InCuSr2O3S in No. 129
functional: DFT (r2SCAN)
onset of strong absorption (10 per μm): 3.170 eV
reflectance at 589 nm: 16.41 %
refractive index at 589 nm: 2.355
extinction coefficient at 589 nm: 0.111
refractive index at 193 nm: 2.388
extinction coefficient at 193 nm: 0.952

Ge2Bi2S5 in No. 164
functional: r²SCAN+rVV10
onset of strong absorption (10 per μm): 1.553 eV
reflectance at 589 nm: 51.33 %
refractive index at 589 nm: 5.294
extinction coefficient at 589 nm: 1.972
refractive index at 193 nm: 0.866
extinction coefficient at 193 nm: 1.743

VSrSbO6 in No. 2, P-1 chemical order, 33% hetero-pairs
functional: DFT (r2SCAN)
onset of strong absorption (10 per μm): 3.309 eV
reflectance at 589 nm: 13.98 %
refractive index at 589 nm: 2.194
extinction coefficient at 589 nm: 0.000
refractive index at 193 nm: 2.128
extinction coefficient at 193 nm: 1.054

CdPb3Se4 in No. 38, at 3 GPa
functional: M08-SO
onset of strong absorption (10 per μm): 3.530 eV
reflectance at 589 nm: 30.45 %
refractive index at 589 nm: 3.462
refractive index at 193 nm: 1.863
extinction coefficient at 193 nm: 3.118

kesterite CZGS, -3% uniaxial deformation along [110], cell otherwise fixed
functional: hybrid DFT (HSE06)
onset of strong absorption (10 per μm): 2.735 eV
reflectance at 589 nm: 25.33 %
refractive index at 589 nm: 3.025
extinction coefficient at 589 nm: 0.063
refractive index at 193 nm: 2.582
extinction coefficient at 193 nm: 1.351
measured: unstrained Cu2ZnGeS4 (I-4): refractive index 2.65 (at 886 nm, variable-angle spectroscopic ellipsometry)

Ba2BiTaO6 in C2/m, +1.5% uniaxial strain along [001]
functional: evGW0@PBEsol
onset of strong absorption (10 per μm): 4.281 eV
reflectance at 589 nm: 14.88 %
refractive index at 589 nm: 2.256
extinction coefficient at 589 nm: 0.000
refractive index at 193 nm: 2.647
extinction coefficient at 193 nm: 1.461

TiZrBa2O6 in No. 123
functional: hybrid DFT (HSE06)
onset of strong absorption (10 per μm): 4.373 eV
reflectance at 589 nm: 14.34 %
refractive index at 589 nm: 2.219
extinction coefficient at 589 nm: 0.000
refractive index at 193 nm: 2.210
extinction coefficient at 193 nm: 0.562

Ba2TlKBr6 in No. 146
functional: sX-LDA
onset of strong absorption (10 per μm): 4.951 eV
reflectance at 589 nm: 8.097 %
refractive index at 589 nm: 1.795
extinction coefficient at 589 nm: 0.000
refractive index at 193 nm: 1.997
extinction coefficient at 193 nm: 1.069

CdSc2SnO6 in R3, +0.5% uniaxial strain along [0001]
functional: DFT (PBEsol)
onset of strong absorption (10 per μm): 3.848 eV
reflectance at 589 nm: 15.58 %
refractive index at 589 nm: 2.304
extinction coefficient at 589 nm: 0.000
refractive index at 193 nm: 1.998
extinction coefficient at 193 nm: 1.388

GaCuZn2Se4 in No. 42
functional: hybrid DFT (HSE06)
onset of strong absorption (10 per μm): 3.043 eV
reflectance at 589 nm: 24.20 %
refractive index at 589 nm: 2.934
extinction coefficient at 589 nm: 0.092
refractive index at 193 nm: 2.853
extinction coefficient at 193 nm: 1.579

Hf2TeOH2Br2 in Pm
functional: GW (G₀W₀@r²SCAN)
onset of strong absorption (10 per μm): 3.113 eV
reflectance at 589 nm: 20.26 %
refractive index at 589 nm: 2.637
extinction coefficient at 589 nm: 0.000
refractive index at 193 nm: 2.599
extinction coefficient at 193 nm: 1.660

K2SBr3Cl3 in Fmm2
functional: PBE0
onset of strong absorption (10 per μm): 3.362 eV
reflectance at 589 nm: 15.94 %
refractive index at 589 nm: 2.329
extinction coefficient at 589 nm: 0.000
refractive index at 193 nm: 1.087
extinction coefficient at 193 nm: 1.184

skippenite (Bi2Se2Te) in R-3m, +3.6% uniaxial strain along [0001]
functional: BEEF-vdW
onset of strong absorption (10 per μm): 1.360 eV
reflectance at 589 nm: 57.94 %
refractive index at 589 nm: 5.274
extinction coefficient at 589 nm: 3.285
refractive index at 193 nm: 0.920
extinction coefficient at 193 nm: 1.033

AgAlGeS4 in I-4, -2% uniaxial strain along [001]
functional: DFT (r2SCAN)
onset of strong absorption (10 per μm): 3.307 eV
reflectance at 589 nm: 19.14 %
refractive index at 589 nm: 2.555
extinction coefficient at 589 nm: 0.000
refractive index at 193 nm: 2.247
extinction coefficient at 193 nm: 1.515

AlB2N2P in P3m1
functional: DFT (PBEsol)
onset of strong absorption (10 per μm): 3.533 eV
reflectance at 589 nm: 22.77 %
refractive index at 589 nm: 2.825
extinction coefficient at 589 nm: 0.019
refractive index at 193 nm: 3.241
extinction coefficient at 193 nm: 1.359

SnIn2F6 in No. 12
functional: DFT (PBEsol)
onset of strong absorption (10 per μm): 2.359 eV
reflectance at 589 nm: 17.88 %
refractive index at 589 nm: 2.464
refractive index at 193 nm: 1.527
extinction coefficient at 193 nm: 0.908

SnRaLiNaS4 in No. 82
functional: M06-2X
onset of strong absorption (10 per μm): 6.161 eV
reflectance at 589 nm: 10.41 %
refractive index at 589 nm: 1.953
extinction coefficient at 589 nm: 0.000
refractive index at 193 nm: 2.947
extinction coefficient at 193 nm: 0.520

SnCaN2 in No. 129, in the CaZrN2 lattice
functional: DFT (PBEsol)
onset of strong absorption (10 per μm): 2.367 eV
reflectance at 589 nm: 25.07 %
refractive index at 589 nm: 2.973
extinction coefficient at 589 nm: 0.295
refractive index at 193 nm: 2.180
extinction coefficient at 193 nm: 1.573

GaAg2AsSe4 in No. 82
functional: LAK
onset of strong absorption (10 per μm): 1.562 eV
reflectance at 589 nm: 31.61 %
refractive index at 589 nm: 3.277
extinction coefficient at 589 nm: 0.934
refractive index at 193 nm: 1.889
extinction coefficient at 193 nm: 1.816

CdBa3O4 in No. 38, in the Ba3PbO4 lattice
functional: Hartree-Fock
onset of strong absorption (10 per μm): 9.809 eV
reflectance at 589 nm: 5.757 %
refractive index at 589 nm: 1.631
extinction coefficient at 589 nm: 0.000
refractive index at 193 nm: 1.720
extinction coefficient at 193 nm: 0.000

gamma-tellurium dioxide in No. 19, uniaxial strain ∥ [001]: -2%
functional: DFT (r2SCAN)
onset of strong absorption (10 per μm): 3.846 eV
reflectance at 589 nm: 15.55 %
refractive index at 589 nm: 2.302
extinction coefficient at 589 nm: 0.000
refractive index at 193 nm: 2.258
extinction coefficient at 193 nm: 1.339
measured: unstrained TeO2 (phase not stated): refractive index 2.26 (at 633 nm, circularly polarised light)

SnSeO5 in No. 15, at 1.5 GPa
functional: hybrid DFT (HSE06)
onset of strong absorption (10 per μm): 5.268 eV
reflectance at 589 nm: 8.316 %
refractive index at 589 nm: 1.810
extinction coefficient at 589 nm: 0.000
refractive index at 193 nm: 1.984
extinction coefficient at 193 nm: 0.433

InCu3CaS4 in No. 40
functional: r²SCANh
onset of strong absorption (10 per μm): 2.735 eV
reflectance at 589 nm: 24.62 %
refractive index at 589 nm: 2.966
extinction coefficient at 589 nm: 0.087
refractive index at 193 nm: 2.398
extinction coefficient at 193 nm: 1.533

Ga3InAsSb3 in No. 38, in the InAl3AsSb3 lattice
functional: hybrid DFT (HSE06)
onset of strong absorption (10 per μm): 1.774 eV
reflectance at 589 nm: 41.49 %
refractive index at 589 nm: 4.306
refractive index at 193 nm: 1.046
extinction coefficient at 193 nm: 2.590

HgCd2Se2Te in No. 156
functional: hybrid DFT (HSE06)
onset of strong absorption (10 per μm): 2.232 eV
reflectance at 589 nm: 25.68 %
refractive index at 589 nm: 2.999
extinction coefficient at 589 nm: 0.387
refractive index at 193 nm: 1.789
extinction coefficient at 193 nm: 1.753

TiGa4O8 in No. 12, strained +4.5% in shear between [001] and [010]
functional: DFT (r2SCAN)
onset of strong absorption (10 per μm): 4.010 eV
reflectance at 589 nm: 12.55 %
refractive index at 589 nm: 2.097
extinction coefficient at 589 nm: 0.000
refractive index at 193 nm: 2.007
extinction coefficient at 193 nm: 0.616

Cu2LiNa2FrP2 in No. 12, at 3 GPa
functional: B3PW91
remark: doubtful
onset of strong absorption (10 per μm): 2.208 eV
reflectance at 589 nm: 31.49 %
refractive index at 589 nm: 3.525
extinction coefficient at 589 nm: 0.326
refractive index at 193 nm: 1.529
extinction coefficient at 193 nm: 1.821

Mg3SSe2 in No. 71
functional: MS0
onset of strong absorption (10 per μm): 4.558 eV
reflectance at 589 nm: 17.77 %
refractive index at 589 nm: 2.458
extinction coefficient at 589 nm: 0.000
refractive index at 193 nm: 3.049
extinction coefficient at 193 nm: 2.478

YCuS2 in No. 115
functional: DFT-LDA
onset of strong absorption (10 per μm): 2.219 eV
reflectance at 589 nm: 33.37 %
refractive index at 589 nm: 3.704
extinction coefficient at 589 nm: 0.330
refractive index at 193 nm: 2.003
extinction coefficient at 193 nm: 1.685

MoZnN2 in No. 186
functional: DFT (r2SCAN)
onset of strong absorption (10 per μm): 1.920 eV
reflectance at 589 nm: 43.98 %
refractive index at 589 nm: 4.613
extinction coefficient at 589 nm: 1.197
refractive index at 193 nm: 2.301
extinction coefficient at 193 nm: 2.455

SrPbNBr in No. 160
functional: rev-vdW-DF2
onset of strong absorption (10 per μm): 2.476 eV
reflectance at 589 nm: 26.97 %
refractive index at 589 nm: 3.158
extinction coefficient at 589 nm: 0.098
refractive index at 193 nm: 1.378
extinction coefficient at 193 nm: 1.827

alpha-PbO2-type SnO2 in Pbcn, -1.2% uniaxial strain along [001]
functional: DFT (PBEsol)
onset of strong absorption (10 per μm): 3.446 eV
reflectance at 589 nm: 15.50 %
refractive index at 589 nm: 2.286
extinction coefficient at 589 nm: 0.154
refractive index at 193 nm: 2.224
extinction coefficient at 193 nm: 0.716
measured: unstrained SnO2 (P42/mnm): refractive index 2 (mean index)